First-principles data

Compound, Space group, System, Functional, Remark, Result, experiment
cesium strontium zinc selenide (Cs2SrZn2Se4), "C2/m, monoclinic", -, PBEsol, -, bulk modulus B0 26 GPa, -
scandium zirconium titanium phosphide (ScZrTi2P2), "I4mm, tetragonal", "(100) facet, 3.7 Å film", r2SCAN, -, density of states within about 0.2 eV of the Fermi energy 1.575 states/eV per atom, -
Ga2Se2Te, "I41md, tetragonal", -, r2SCAN, -, unit-cell parameter a 7.339 Å; c-axis lattice parameter 10.82 Å; calculated density 4.845 g/cm³; ⟨dNN⟩ 2.454 Å; average distance from Se to its 3 nearest neighbors 2.459 Å, "a = 7.261, c = 10.72 Å (diffraction)"
TiV2Ir intermetallic, "F-43m, cubic", "neutral Ti-on-vanadium antisite defect (Ti_V) (next to 4 Ir and 4 V), 32-atom cell, from the pure elements", PBEsol, -, E_form -0.18 eV, -
Mg4Pt2Ag intermetallic, "R-3m, rhombohedral", "(0001) facet, 14.2 Å film", LDA, -, calculated VBM–CBM gap 0.00 eV, -
La2Rh intermetallic, -, "thin (11-20)-oriented layer, about 8 Å thick", PBEsol, -, density of states within about 0.2 eV of the Fermi energy 1.210 states/eV per atom, -
Ti2NbAl9 intermetallic, "Immm, orthorhombic", "neutral N in an interstitial position (N_i), 36-atom cell", r2SCAN, -, density of states within about 0.4 eV of the Fermi energy 0.293 states/eV per atom, -
ScPd2Ga intermetallic, "P63/mmc, hexagonal", "(10-10) facet, 11.1 Å film", HSE12s, doubtful: it includes the strain energy of another functional's geometry, surface energy 1.67 J/m², -
strontium aluminum hafnium oxide (Sr3Al2Hf3O12), "R3, rhombohedral", "neutral vacancy on the Al sublattice (V_Al) (site 1 of 2), 40-atom cell", DD-RSH-CAM, -, calculated energy gap between occupied and unoccupied states 4.373 eV; net spin magnetic moment per cell 3 μB; highest spin magnetic moment among all atomic sites 0.838 μB, -
wurtz-stannite Ag2CdGeS4, -, "substitutional Mo on the Ag site (Mo_Ag), 1 in 8", vdW-DF-cx, -, net spin magnetic moment per cell 1 μB; highest spin magnetic moment among all atomic sites 0.592 μB, -
W2CrSe4Te2, "P3m1, trigonal", "substitutional N on the Se site (N_Se) (site 1 of 4), 1 in 16", r²SCAN+rVV10, "doubtful: the moment doesn't fit the electron count, so bands are partly filled on this k-mesh", net spin magnetic moment per cell 10.62 μB; highest spin magnetic moment among all atomic sites 3.068 μB, -
IrPt, I41/amd, "(001) surface, 15.5 Å film", PBEsol, -, surface energy 2.77 J/m², -
In5Sn intermetallic, "R32, rhombohedral", "(10-10) facet, 9.9 Å film", SevenNet-l3i5 (machine-learned potential), -, surface energy 0.25 J/m², -
tantalum tin selenide (TaSn2Se6), -, "neutral vacancy on the Se sublattice (V_Se) (next to 1 Sn and 2 Ta) in a sheet, 27-atom cell", PBEsol, -, density of states within about 0.4 eV of the Fermi energy 0.315 states/eV per atom, -
CaMg2Co9 intermetallic, "R-3m, rhombohedral", "neutral Mg-on-Co antisite defect (Mg_Co) (site 2 of 3), 36-atom cell, from the pure elements", optPBE-vdW, doubtful: it includes the strain energy of another functional's geometry, E_form 0.50 eV, -
copper nickel oxide (CuNiO2), "I4122, tetragonal", -, r²SCAN-L, doubtful: it includes the strain energy of another functional's geometry, E_form -0.90 eV per atom, -
manganese tin oxide (Mn2Sn3O8), "C2/m, monoclinic", "(100) facet, 10.0 Å film", r2SCAN, -, conduction band minimum below the vacuum level 3.85 eV, -
RuIr3Co3 intermetallic, "P63/m, hexagonal", -, PBEsol, -, density of states within about 0.4 eV of the Fermi energy 1.322 states/eV per atom; spin polarization around the Fermi energy 5.21 %; highest spin magnetic moment among all atomic sites 1.121 μB, -
Co2Ge3O8, C2/m, "(110) surface, 14.7 Å film", r²SCAN+rVV10, doubtful: it includes the strain energy of another functional's geometry, surface energy 1.44 J/m², -
Nb2IrPd intermetallic, "P4/mmm, tetragonal", "(110) facet, 6.0 Å film", r2SCAN, -, calculated VBM–CBM gap 0.00 eV, -
cesium calcium cadmium telluride (Cs2CaCd2Te4), "C2/m, monoclinic", "neutral Ca-on-Cd antisite defect (Ca_Cd), 36-atom cell, from the pure elements", PBEsol, doubtful: it relaxed to a cell whose proportions differ from the given one's by over 8%, E_form -1.81 eV, -
SrCuSF, P4/nmm, "(100) surface, 17.5 Å film", PBEsol, -, surface energy 0.66 J/m², -
ordered W0.75Mo0.25, "Fm-3m, cubic", "substitutional Ta on the W site (Ta_W) (next to 8 W), 1 in 24", HSE06, doubtful, density of states within about 0.4 eV of the Fermi energy 0.354 states/eV per atom, -
ZrPdNiSn, F-43m, -, SevenNet-0 (machine-learned potential), -, mean atomic volume 17.2 Å3/atom, -
BiInSb2Te6, "Pm, monoclinic", "2D sheet, 2 layers", HSE06+D3(BJ), doubtful, conduction band minimum below the vacuum level 4.76 eV, -
Cu2B2SSe3, "C2, monoclinic", "substitutional Te on the S site (Te_S), 1 in 4", LDA, doubtful: it includes the strain energy of another functional's geometry, substitutional energy 1.72 eV, -
Sn3PO4F3, R3, -, HSE06, -, calculated widest DOS gap near the Fermi level EF 4.922 eV; calculated energy gap between occupied and unoccupied states 4.922 eV, "optical gap = 4.31 eV (at room temperature, by diffuse reflectance, on a powder)"
potassium gold bromide (KAuBr3), "C2/m, monoclinic", -, r²SCAN+SOC, doubtful, directionally averaged hole effective mass (harmonic mean) 0.677 mₑ, -
Pt3Ag5, P4/mmm, "(110) surface, 4.0 Å film", EAM (force field), -, surface energy 1.49 J/m², -
CoPt3Ni3 intermetallic, "R3m, rhombohedral", "(11-20) facet, 6.6 Å film", PBEsol, -, net magnetization 0.74 μB per atom, -
monoclinic LaTaO4, P21/c, "Cd substituting for La, 1 in 4", r2SCAN, -, net spin magnetic moment per cell 1 μB; highest spin magnetic moment among all atomic sites 0.526 μB, -
calcium lanthanum selenide (CaLaSe2), "I41/amd, tetragonal", "(001) facet, 17.8 Å film", HSE06, doubtful, workfunction 2.18 eV, -